Benchmark for CsMnCl3 (R3m)

### Lattice constant c
| source | value | notes |
|---|---|---|
| lab | 27.48 Å | diffraction |
| DFT-PBEsol | 26.73 Å | calculated |

### Lattice constant a
| source | value | notes |
|---|---|---|
| lab | 7.29 Å | CsMnCl3-I, rhombohedral, single crystal, X-ray diffraction |
| DFT-PBEsol | 7.182 Å | calculated |

### Volume
| source | value | notes |
|---|---|---|
| lab | 28.11 Å³/atom | diffraction |
| DFT-PBEsol | 26.47 Å³/atom | calculated |
| SevenNet-0 (machine-learned potential) | 29.25 Å³/atom | calculated |